Calculated properties

Crystal, Space group, experiment, Method, Atomic volume [A^3/atom]
1T-TaS2, -, TaS2 (Fmm2): volume = 35.06 Å³/atom (diffraction), vdW-DF-cx, 19
Ag2CuPS4, I-4, -, r²SCANh, 20